{"formula": "2H-TaS2", "sg": "P6_3/mmc", "xc": "HSE06+D3(BJ)", "mean atomic volume [A^3/atom]": 18.0, "experiment": "volume = 19.18 Å³/atom (diffraction)"}
{"formula": "SrAu2", "sg": "Fd-3m", "xc": "DFT-LDA", "enthalpy of formation [eV per atom]": -0.63}